First-principles data

r2SCAN predicts that AgCdSb2O7 (space group Imma, orthorhombic) has an atomic volume of 12 Å³/atom.
r2SCAN gives SmIr3B2 (space group P6/mmm, hexagonal) an atomic volume of 14 Å³/atom.
r2SCAN gives BaAlO(BO3) (space group Cccm, orthorhombic) an atomic volume of 16 Å³/atom.
r2SCAN gives Pd2PtSn3 (space group P63/mmc) an atomic volume of 20 Å³/atom.
r2SCAN+rVV10 predicts that B11 TiAu (space group P4/nmm) has an atomic volume of 17 Å³/atom. In experiments on TiAu (Pm-3m), the volume is 17.23 Å³/atom (diffraction).
HSE06+D3 predicts that BiCdO2Br (space group Amm2, orthorhombic) has an atomic volume of 19 Å³/atom.
r2SCAN+rVV10 predicts that UTiO5 (space group Pbcm) has an atomic volume of 13 Å³/atom.
r2SCAN gives Ni12Al8Si4H (space group P1) (no spin) an atomic volume of 11 Å³/atom.
r2SCAN predicts that Lu2CoGa8 (space group P4/mmm, tetragonal) has an atomic volume of 17 Å³/atom.
r2SCAN predicts that Ca2CuN2 (space group I4/mmm, tetragonal) has an atomic volume of 15 Å³/atom.
r2SCAN+rVV10 predicts that AuThN (space group R-3m, rhombohedral) has an atomic volume of 21 Å³/atom.
r2SCAN predicts that ZnCrO4 (space group Cmcm) has an atomic volume of 12 Å³/atom.
r2SCAN predicts that Pr4PtP3 (space group Pm-3m, cubic) has an atomic volume of 27 Å³/atom.
r2SCAN+rVV10 gives matlockite-type BiOI an atomic volume of 25 Å³/atom. Experiment gives it a volume of 24.34 Å³/atom (295 K, diffraction).
r2SCAN gives CaCeBi2O6 (space group Pm, monoclinic) an atomic volume of 17 Å³/atom.
r2SCAN+rVV10 gives Ba2AgIO6 (space group Fm-3m) an atomic volume of 15 Å³/atom.
r2SCAN predicts that CsIr2Sb2 (space group I4/mmm) has an atomic volume of 28 Å³/atom.
HSE06+D3 predicts that 3R-CuGaO2 has an atomic volume of 11 Å³/atom. When it is measured, the volume is 11.32 Å³/atom (diffraction).
r2SCAN predicts that Sc2CO (space group R-3m, rhombohedral) has an atomic volume of 12 Å³/atom.
r2SCAN+rVV10 gives KSrSb (space group P63/mmc, hexagonal) an atomic volume of 35 Å³/atom.
r2SCAN gives VIrSb (space group F-43m) an atomic volume of 19 Å³/atom.
r2SCAN+rVV10 predicts that trigonal In2S3 has an atomic volume of 23 Å³/atom. In the lab, In2S3 (R-3c) shows a volume of 21.83 Å³/atom (diffraction).
r2SCAN+rVV10 gives InSbO4 (space group P2/c, monoclinic) an atomic volume of 12 Å³/atom.
r2SCAN predicts that spinel CuZr2S4 has an atomic volume of 20 Å³/atom.